We ran HSE06 on zircon ScVO4 and found that its cell length a is 6.789 Å, its c-axis lattice parameter is 6.110 Å, its density ρ is 3.771 g/cm3, its average nearest-neighbor distance is 1.768 Å, its min. O–1NN distance is 1.694 Å and its distance from O to its farthest first-shell neighbor is 1.694 Å. Experimentally, it has a = 6.779, c = 6.132 Å (powder X-ray diffraction) and a density of 3600 kg/m³.
When C16H11ClO [P1] is calculated with r2SCAN+D3(BJ), the mean atomic volume is 9.9 Å^3/atom. Experiment gives it a volume of 10.22 Å³/atom (100 K, diffraction).
When TiVWCo9 [R3m] is calculated with PET-OMat-S (machine-learned potential), the stiffness matrix element C44 is 104.4 GPa, the Poisson's ratio (Hill) is 0.261, the vL (polycrystal) is 6.113 km/s, the vt (polycrystal) is 3.478 km/s and the elastic-constant Debye temperature TD is 513.0 K.
When Zr2RuSi2 [Immm] is calculated with r2SCAN, the mean atomic volume is 16.7 Å^3/atom.